Calculated properties

Compound; Space group; Method; Mean atomic volume [Å³ per atom]; observed
Ba3Sr3PuO8; R-3m; r2SCAN; 19.7; -
C22H16N6O10Zn; No. 2; r²SCAN+rVV10; 9.8; -
YPd; No. 62; r2SCAN; 22.2; -
Y2ScSi2; No. 71; r2SCAN; 22.5; -
FrYCuS3; No. 63; r²SCAN+rVV10; 26.7; -
Cr2RuRh; No. 59; r2SCAN; 13.3; -
Na6MoN4; No. 186; r2SCAN; 14.6; -
C2H8Cl6CuNZr; No. 14; r²SCAN+rVV10; 14.7; volume = 15.15 Å³/atom (293 K, diffraction)
SrSn2Se3; No. 71; r²SCAN+rVV10; 28.3; -
CsIn5Br6; No. 12; r²SCAN+rVV10; 36.0; -
CaYCu4; No. 44; r2SCAN; 17.9; -
TaVAl2; No. 139; r2SCAN; 15.3; -
Dy5Au2Bi; I4/mcm; r2SCAN; 26.7; -
CrPt9Sn2; No. 123; r2SCAN; 15.8; -
Sc6As3P2Se; No. 12; r2SCAN; 19.9; -
Ba5Ca2Ta3O15; No. 87; r2SCAN; 15.0; -